## Gd7Pt2Te2 (No. 44)
r2SCAN+rVV10 results
bulk modulus: 66 GPa

## Re5Co2 (No. 166)
DFT-r2SCAN results
bulk modulus: 304 GPa

## MgAg7Zn4 (P-1)
DFT-r2SCAN results
bulk modulus: 97 GPa

## ZrCo2 (No. 227)
DFT-PBEsol results
bulk modulus: 209 GPa
measured: bulk modulus = 153 GPa

## TbPtSn (No. 189)
DFT-r2SCAN results
bulk modulus: 120 GPa

## CoSc7Br12 (No. 148)
DFT-r2SCAN results
bulk modulus: 25 GPa

## Ba3Ag4Cd4 (Immm)
DFT-r2SCAN results
bulk modulus: 38 GPa

## KAg2PS4 (No. 121)
DFT-r2SCAN results
bulk modulus: 42 GPa

## ScWSi (No. 189)
DFT (LDA) results
bulk modulus: 173 GPa

## CdZn3Ge4N8 (P1)
r2SCAN+rVV10 results
bulk modulus: 182 GPa

## Ac2Ir (No. 62)
DFT-r2SCAN results
bulk modulus: 35 GPa

## CsTmZnTe3 (Cmcm)
r2SCAN+rVV10 results
bulk modulus: 24 GPa

## Ba2ThS4 (No. 122)
DFT-r2SCAN results
bulk modulus: 56 GPa

## Ba2Mg7 (No. 166)
DFT-r2SCAN results
bulk modulus: 26 GPa

## Ni13Ga3Ge6 (P3121)
DFT-r2SCAN results
bulk modulus: 178 GPa

## CsIOF4 (No. 62)
DFT-r2SCAN results
bulk modulus: 13 GPa

## LaIrO3 (Pnma)
DFT-r2SCAN results
bulk modulus: 202 GPa

## α-Zr2N2S
r2SCAN+rVV10 results
bulk modulus: 172 GPa

## ThFeCo4Si3 (No. 123)
DFT-r2SCAN results
bulk modulus: 180 GPa

## Co3SnSi2 (No. 1)
DFT-r2SCAN results
bulk modulus: 144 GPa

## Ho2Cu2Zn (P4/mbm)
DFT-r2SCAN results
bulk modulus: 79 GPa

## Li5Ni2Fe5O12 (Cm)
r2SCAN+U results
bulk modulus: 155 GPa

## hausmannite (Mn3O4)
DFT-r2SCAN results
bulk modulus: 143 GPa
measured: bulk modulus = 134 GPa (tetragonal spinel, powder, high-pressure XRD)

## Hf2Ni7 (No. 12)
DFT-r2SCAN results
bulk modulus: 207 GPa

## Fe2Al (No. 12)
DFT-r2SCAN results
bulk modulus: 152 GPa

## La2Ni2Te (P-6m2)
r2SCAN+rVV10 results
bulk modulus: 73 GPa

## Sm2Ir3Ga9 (No. 63)
DFT-r2SCAN results
bulk modulus: 139 GPa

## Ti5Co2Zn4 (No. 55)
DFT-r2SCAN results
bulk modulus: 131 GPa

## Hf3Zn11 (No. 71)
DFT-r2SCAN results
bulk modulus: 118 GPa

## KCrO2 (No. 194)
r2SCAN+U results
bulk modulus: 128 GPa

## BaAg2SnS4 (I222)
r2SCAN+rVV10 results
bulk modulus: 43 GPa

## Ag2ZnSiTeS3 (Cm)
DFT-r2SCAN results
bulk modulus: 60 GPa